Within an optimally tuned hybrid, Mg2S2Cl3 (P-1) is found to have a computed bandgap of 5.0 eV. Within DFT-r2SCAN, Mg5RhPd5Bi (001) (P4/nmm) is found to have a work function φ of 4.1 eV. LiGdAg2Ir2(SO4)6 (Cc) was studied in DFT-r2SCAN, where its shear modulus μ equals 30 GPa and its Young's modulus (Y) equals 77 GPa. NbSiSe3 (R-3) was studied in r2SCAN+rVV10, where its net magnetization equals 0.0 μB per atom. Within r2SCAN+rVV10, Cd2TeSe (112) (P-4m2) is found to have an ionization energy of 5.7 eV. Within DFT-HSE06, LaTa3O9 (P2_1/m) is found to have a computed bandgap of 4.7 eV. In the lab, LaTa3O9 (perovskite) shows a band gap of 3.87 eV. Li13InNb14O28 (P-3) was studied in HSE06 with spin-orbit coupling, where its computed bandgap equals 1.7 eV. Within DFT-r2SCAN, a neutral O vacancy in RuNbO4 (I41md) is found to have a ΔM_tot per vacancy of 0.01 μB. Within an estimate of Ce³⁺'s light (PBEsol ΔSCF and a learned potential's force constants), Li10SrLa4Al4SiO20 (Cm) is found to have an estimated Ce³⁺ Stokes shift of 0.23 eV and an estimated spectral width of each of the two luminescence bands of trivalent cerium at 300 K of 198 meV. In2AlI5 (20-1) (C2/m) was studied in DFT-r2SCAN, where its specific surface energy equals 0.1 J/m^2. Sr5Ge2Te2 (Cmce) was studied in DFT-r2SCAN, where its shear modulus μ equals 25 GPa and its Young's modulus (Y) equals 61 GPa. Within r2SCAN+rVV10, TiTaV2O9I (P4/n) is found to have an E_f of -2.6 eV atom⁻¹.